{"formula": "NaTa3O8", "sg": "#82", "experiment": "NaTa3O8 (Ibam): volume 11.05 Å³/atom (diffraction)", "xc": "r²SCAN", "volume [Å³ per atom]": 10.9}
{"formula": "Mn4ON2", "sg": "P42/nmc", "xc": "r²SCAN", "largest site-resolved magnetic moment [μB]": 3.81, "μ_0M_s [T]": 0.00, "min(E_non-FM) − EFM [meV per magnetic atom]": -450}
{"formula": "SrPa2O6", "sg": "#164", "xc": "DD-r2SCANH with spin-orbit coupling", "theoretical energy gap [eV]": 5.39}
{"formula": "copper thiophosphate (Cu3PS4)", "sg": "#215", "xc": "r2SCANh", "theoretical minimum direct band gap [eV]": 1.70, "ρ [g/cm^3]": 3.14, "E_hull (compound itself excluded from the hull) [meV atom⁻¹]": 199}
{"formula": "Li2SiTeO6", "sg": "#163", "xc": "r2SCAN+rVV10", "ρ [g/cm^3]": 4.57, "cohesive energy Ec [eV atom⁻¹]": 4.89}
{"formula": "KPd2O3", "sg": "#166", "xc": "r²SCAN", "ρ [g/cm^3]": 5.00, "E_hull (compound itself excluded from the hull) [meV atom⁻¹]": -63, "cohesive energy Ec [eV atom⁻¹]": 3.84}
{"formula": "spinel manganese dioxide", "case": "compare: structure", "experiment": "MnO2 (P42/mnm): volume 9.30 Å³/atom (diffraction); MnO2 (phase not stated): formation enthalpy -1.797 eV/atom (298 K)", "xc": "GGA-PBE", "V_atom (PBE) [Å³ per atom]": 11.16, "PBE formation energy [eV atom⁻¹]": -1.615, "maximum atomic magnetic moment (PBE) [μB]": 2.51}
{"formula": "Ag2PdCl6", "sg": "P-31m", "xc": "r²SCAN", "ρ [g/cm^3]": 4.49, "cohesive energy Ec [eV atom⁻¹]": 2.57}